formula	space group	case	experiment	method	result
barium hafnium oxide (Ba2HfO4)	No. 139	-	-	DFT (PBE)	shear modulus (Hill average) 59.51 GPa; Young's modulus (Hill average) 151.1 GPa; elastic constant C11 221.5 GPa; elastic constant C12 54.85 GPa; elastic constant C13 63.01 GPa
Mg2Si	Fm-3m	-	shear modulus = 47.6 GPa (single crystal, isotropic average of measured single-crystal elastic constants), Young's modulus = 120 GPa (antifluorite), C11 = 121 GPa (single crystal, 298 K, adiabatic), C12 = 22 GPa (300 K), C44 = 46.4 GPa (sound velocities)	DFT-LDA	shear modulus (Hill average) 45.90 GPa; Young's modulus (Hill average) 109.5 GPa; elastic constant C11 122.4 GPa; elastic constant C12 27.80 GPa; elastic constant C44 44.98 GPa
In2B2SbAs2P	No. 25	-	-	PET-OMat-S (machine-learned potential)	shear modulus (Hill average) 33.22 GPa; Young's modulus (Hill average) 86.38 GPa
ordered IrGe0.25Si0.75	No. 6	-	-	PET-OMat-S (machine-learned potential)	shear modulus (Hill average) 79.00 GPa; Young's modulus (Hill average) 209.2 GPa
MgTiGeO5	No. 38	-	-	SevenNet-l3i5 (machine-learned potential)	shear modulus (Hill average) 67.05 GPa; Young's modulus (Hill average) 176.3 GPa; Poisson's ratio (Hill average) 0.315; longitudinal speed of sound in a polycrystal 7.787 km/s; transverse speed of sound in a polycrystal 4.049 km/s; elastic Debye temperature 599.2 K
LaSbFe2O6	No. 146	-	-	PET-OMat-S (machine-learned potential)	shear modulus (Hill average) 46.06 GPa; Young's modulus (Hill average) 119.7 GPa; elastic constant C11 218.0 GPa; elastic constant C12 107.6 GPa; elastic constant C13 45.35 GPa; elastic constant C33 124.7 GPa
In2GaAlSb4	R3m	-	-	DFT-LDA	shear modulus (Hill average) 26.24 GPa; Young's modulus (Hill average) 67.07 GPa; elastic constant C11 88.52 GPa; elastic constant C12 33.33 GPa; elastic constant C13 27.97 GPa; elastic constant C33 97.37 GPa
InGa3Al2P6	P3m1	-	-	MACE-MPA-0 (machine-learned potential)	shear modulus (Hill average) 40.06 GPa; Young's modulus (Hill average) 103.3 GPa; elastic constant C11 141.9 GPa; elastic constant C12 55.52 GPa; elastic constant C13 46.92 GPa; elastic constant C33 153.5 GPa
rock-salt SnSe	No. 225	-	SnSe (Pnma): Poisson's ratio = 0.37 (ultrasonic pulse echo); SnSe (α, Pnma): shear modulus = 16 GPa, Young's modulus = 39 GPa	optB88-vdW	shear modulus (Hill average) 28.71 GPa; Young's modulus (Hill average) 71.91 GPa; elastic constant C11 123.0 GPa; elastic constant C12 11.07 GPa; elastic constant C44 17.73 GPa; Poisson's ratio (Hill average) 0.252
zinc-blende CdS	No. 216	-	CdS (P63mc): shear modulus = 15 GPa, Young's modulus = 45 GPa	DFT-LDA	shear modulus (Hill average) 18.35 GPa; Young's modulus (Hill average) 50.51 GPa; elastic constant C11 81.50 GPa; elastic constant C12 61.53 GPa; elastic constant C44 27.54 GPa
InGaNAs	Cm	-	-	DFT-LDA	shear modulus (Hill average) 29.27 GPa; Young's modulus (Hill average) 78.04 GPa; Poisson's ratio (Hill average) 0.333; longitudinal speed of sound in a polycrystal 4.493 km/s; transverse speed of sound in a polycrystal 2.247 km/s; elastic Debye temperature 278.4 K
ordered AlSb0.25P0.75	No. 215	-	-	PET-MAD-S 1.6 (machine-learned potential)	shear modulus (Hill average) 40.75 GPa; Young's modulus (Hill average) 102.0 GPa; elastic constant C11 105.2 GPa; elastic constant C12 50.13 GPa; elastic constant C44 53.01 GPa; Poisson's ratio (Hill average) 0.252
magnesium zinc telluride (MgZn5Te6)	No. 25	-	-	PET-OMAD-S (machine-learned potential)	shear modulus (Hill average) 20.33 GPa; Young's modulus (Hill average) 53.10 GPa; Poisson's ratio (Hill average) 0.306; longitudinal speed of sound in a polycrystal 3.684 km/s; transverse speed of sound in a polycrystal 1.948 km/s; elastic Debye temperature 211.4 K
Lu-Pt-Pd-Bi compound Lu3Pt2PdBi3	No. 44	-	-	PET-OMat-S (machine-learned potential)	shear modulus (Hill average) 41.53 GPa; Young's modulus (Hill average) 107.7 GPa
lanthanum lutetium aluminum oxide (LaLuAl2O6)	No. 164	-	-	MACE-MPA-0 (machine-learned potential)	shear modulus (Hill average) 60.22 GPa; Young's modulus (Hill average) 159.4 GPa; elastic constant C11 182.2 GPa; elastic constant C12 113.5 GPa; elastic constant C13 136.3 GPa; elastic constant C33 257.2 GPa
Hg5ZnSSe5	No. 6	-	-	Stillinger-Weber (force field)	shear modulus (Hill average) 20.96 GPa; Young's modulus (Hill average) 56.04 GPa; Poisson's ratio (Hill average) 0.337; longitudinal speed of sound in a polycrystal 3.309 km/s; transverse speed of sound in a polycrystal 1.642 km/s; elastic Debye temperature 183.8 K
ordered Mg0.5Hg0.5S	No. 115	fixed CdHgS2 cell	-	PET-OMat-S (machine-learned potential)	shear modulus (Hill average) 18.43 GPa; Young's modulus (Hill average) 47.85 GPa; elastic constant C11 69.35 GPa; elastic constant C12 18.06 GPa; elastic constant C13 31.82 GPa; elastic constant C33 53.33 GPa
tin silicide (SnSi5)	No. 44	-	-	DFT (PBEsol)	shear modulus (Hill average) 51.80 GPa; Young's modulus (Hill average) 128.3 GPa; Poisson's ratio (Hill average) 0.238; Vickers hardness (empirical estimate) 7.822 GPa; longitudinal speed of sound in a polycrystal 6.818 km/s
Sb	No. 221	-	Sb (R-3m): shear modulus = 20.6 GPa, Young's modulus = 80 GPa (293 K)	PET-MAD-S 1.6 (machine-learned potential)	shear modulus (Hill average) 25.73 GPa; Young's modulus (Hill average) 66.38 GPa; elastic constant C11 127.6 GPa; elastic constant C12 15.17 GPa; elastic constant C44 14.31 GPa
GeHgSTe	No. 123	-	-	PET-MAD-S 1.6 (machine-learned potential)	shear modulus (Hill average) 30.30 GPa; Young's modulus (Hill average) 77.93 GPa; elastic constant C11 113.9 GPa; elastic constant C12 59.68 GPa; elastic constant C13 28.88 GPa; elastic constant C33 94.12 GPa
Pb3S2Se	No. 10	-	-	PET-OMat-S (machine-learned potential)	shear modulus (Hill average) 24.92 GPa; Young's modulus (Hill average) 64.09 GPa; Poisson's ratio (Hill average) 0.286; longitudinal speed of sound in a polycrystal 3.322 km/s; transverse speed of sound in a polycrystal 1.818 km/s; elastic Debye temperature 198.6 K
indium sulfide (InS)	No. 160	-	-	PBE+D3(BJ)	shear modulus (Hill average) 17.20 GPa; Young's modulus (Hill average) 43.31 GPa; elastic constant C11 75.99 GPa; elastic constant C12 24.92 GPa; elastic constant C13 13.71 GPa
HfGeO4	No. 119	-	-	SevenNet-l3i5 (machine-learned potential)	shear modulus (Hill average) 55.44 GPa; Young's modulus (Hill average) 149.7 GPa; elastic constant C11 283.7 GPa; elastic constant C12 86.62 GPa; elastic constant C13 130.2 GPa; elastic constant C33 240.8 GPa
scandium aluminum phosphide (ScAlP2)	No. 156	-	-	PET-OMat-S (machine-learned potential)	shear modulus (Hill average) 15.00 GPa; Young's modulus (Hill average) 41.88 GPa; elastic constant C11 91.52 GPa; elastic constant C12 48.18 GPa; elastic constant C13 55.88 GPa; elastic constant C33 104.6 GPa